Within LDA, the point defect Ge$_{\mathrm{Al}}$ (next to 3 As and 1 Sb) in monoclinic Al$_{3}$As$_{2}$Sb [#8] (substituted fraction x = 1/15) (remark: doubtful: it includes the strain energy of another functional's geometry) is found to have a substitution energy of 1.62 eV.
As substituting for Si (next to 2 Si, 3 Ti and 4 Zr) in ZrTiSi2 [Pmc21] (1 in 16) was studied in PBEsol, where its density of states within about 0.4 eV of the Fermi level equals 0.375 states/eV per atom.
A sheet of 1T-HfS$_{2}$ (2 layers thick) was studied in PBE+D3(BJ), where its hole mass (harmonic mean over directions) equals 0.259 m_e.
Within r2SCAN, Zn substituting for B in low-pressure Mg3BN3 (1 in 8) (remark: doubtful: it includes the strain energy of another functional's geometry) is found to have a substitution energy of 3.91 eV.
Within r2SCAN, Pb2Cd3HgSe2Te4 [Cm] is found to have an electron effective mass of 0.27 m_e.
A (100) film of MnAlGe (thickness ≈ 8 Å, Cr substituted for the outermost Mn) was studied in r2SCAN, where its density of states within about 0.2 eV of the Fermi level equals 0.510 states/eV per atom, its spin polarisation near the Fermi level equals 7.18 % and its largest spin moment on one atom equals 3.149 μB.
In the lab, CdSb (Pbca) shows a band gap of 0.48 eV (orthorhombic). orthorhombic CdSb [#61] was studied in TPSS (remark: doubtful: the gap is so narrow that the bands may be crossed or inverted), where its calculated band gap equals 0.11 eV.
Measurements on AlTaO4 (C2/m) find a volume of 11.73 Å³/atom (diffraction). monoclinic AlTaO$_{4}$ [#12] was studied in MACE-MPA-0 (machine-learned potential), where its volume equals 12.2 Å³/atom.
Within PBEsol, Au substituting for Ni in B20 NiSi [P213] (25% Au) is found to have a lattice constant a of 4.666 Å, a mean distance from the doped site to its 7 nearest neighbours of 2.551 Å and a change in volume per atom of 13.77 %.
Experimentally, MgSc2Ga2 (P4/mbm) has a = 7.158, c = 3.917 Å (293 K, diffraction). tetragonal MgSc$_{2}$Ga$_{2}$ [#127] was studied in PBEsol, where its lattice constant a equals 7.214 Å, its lattice constant c equals 3.726 Å, its density equals 4.345 g/cm³, its mean distance to the nearest neighbour equals 2.688 Å and its shortest distance between two atoms equals 2.516 Å.
A sheet of GeSe2 [P-3m1] (4 layers) was studied in PBE+D3(BJ), where its density of states within about 0.2 eV of the Fermi level equals 0.271 states/eV per atom.
The (11-20) surface of InAlSb2 [P3m1] (6.7 Å film) was studied in HSE06@PBE, where its calculated band gap equals 1.08 eV.